Computed values

GGA-PBE run on BiLi₂S₄Sc in C2/m, No. 12 finished: average volume per atom = 20.0 A^3/atom
GGA-PBEsol run on Hf₄Ni₄PbSi₃ in P4̄3m, No. 215 finished: average volume per atom = 16.5 A^3/atom
DFT-LDA run on Al₃CoCu in P3m1, No. 156 finished: average volume per atom = 13.4 A^3/atom
GGA-PBEsol run on ordered Ta₀.₅Nb₀.₅ in Pm3̄m, No. 221 finished: average volume per atom = 17.6 A^3/atom
r2SCAN meta-GGA run on AuCuIn4 in I422 finished: average volume per atom = 20.9 A^3/atom
PBE+D3(BJ) run on antiperovskite OPbSr₃ in Pm3̄m, No. 221 finished: average volume per atom = 27.3 A^3/atom [experiment: volume = 27.32 Å³/atom (diffraction)]
r2SCAN meta-GGA run on O₁₂P₃RbSn₄ in F4̄3c, No. 219 finished: average volume per atom = 17.9 A^3/atom
PBE+D3 run on Mg3ZnTe4 in P-43m finished: average volume per atom = 32.6 A^3/atom
SevenNet-l3i5 (machine-learned potential) run on NbO₄V in Imm2, No. 44 finished: average volume per atom = 19.1 A^3/atom
GGA-PBEsol run on ordered PbS₀.₅Se₀.₅ in P4/mmm, No. 123 finished: average volume per atom = 27.1 A^3/atom
GGA-PBE run on Sr2HgSn in I4/mmm finished: average volume per atom = 33.2 A^3/atom
DFT-LDA run on C₂Ni₆ScTe₂ in Pm, No. 6 finished: average volume per atom = 13.8 A^3/atom
GGA-PBE run on Ca₂N₂Zn in I4/mmm, No. 139 finished: average volume per atom = 16.3 A^3/atom [experiment: volume = 16.26 Å³/atom (diffraction)]
PBE+D3(BJ) run on Sb2SeTe2 in R-3m finished: average volume per atom = 29.6 A^3/atom
PBE+D3(BJ) run on GaInSe₃ in R3m, No. 160 finished: average volume per atom = 25.4 A^3/atom
GGA-PBEsol run on HfMoN₂ in P6̄m2, No. 187 finished: average volume per atom = 10.6 A^3/atom
MACE-MPA-0 (machine-learned potential) run on Cd₂HgS₂Se in P3m1, No. 156 finished: average volume per atom = 27.9 A^3/atom
CHGNet 0.3.0 (machine-learned potential) run on chromium monoboride (CrB) in Cmcm, No. 63 finished: average volume per atom = 8.3 A^3/atom [experiment: volume = 8.50 Å³/atom (diffraction)]
GGA-PBEsol run on rock salt silver monochloride in Fm3̄m, No. 225 finished: average volume per atom = 20.2 A^3/atom [experiment: volume = 21.33 Å³/atom (diffraction)]
SCC-DFTB (tight binding) run on metallic silver (Ag) finished: average volume per atom = 19.3 A^3/atom [experiment: volume = 17.05 Å³/atom (293 K, diffraction)]
GFN1-xTB (tight binding) run on InGa5As2P4 in P1 finished: average volume per atom = 23.2 A^3/atom
GFN1-xTB (tight binding) run on ordered InAs₀.₇₅P₀.₂₅ in P4̄3m, No. 215 finished: average volume per atom = 27.7 A^3/atom
r2SCAN meta-GGA run on RbNaO2 in Pmmn finished: average volume per atom = 17.3 A^3/atom
GFN1-xTB (tight binding) run on CGe₂Si₄Sn in P3m1, No. 156 finished: average volume per atom = 20.2 A^3/atom
DFT-LDA run on 1T-SnSe2 in P-3m1 finished: average volume per atom = 24.9 A^3/atom [experiment: volume = 25.64 Å³/atom (diffraction)]
PET-MAD-S 1.6 (machine-learned potential) run on AlInMg₅ in C2/m, No. 12 finished: average volume per atom = 22.0 A^3/atom
GGA-PBE run on Li₂NbO₆Ta in R3, No. 146 finished: average volume per atom = 10.9 A^3/atom
GGA-PBE run on BaO₆SrTiV in Pmmm, No. 47 finished: average volume per atom = 12.3 A^3/atom
Stillinger-Weber (force field) run on ZnHgCd2Te4 in C2 finished: average volume per atom = 32.4 A^3/atom
GGA-PBE run on Co₃GeHfSi₃Ti in Pm, No. 6 finished: average volume per atom = 13.7 A^3/atom
GGA-PBE run on Co₃FePt₄ in P4̄m2, No. 115 finished: average volume per atom = 13.6 A^3/atom
SevenNet-0 (machine-learned potential) run on tantalum diantimonide (TaSb₂) in C2/m, No. 12 finished: average volume per atom = 23.1 A^3/atom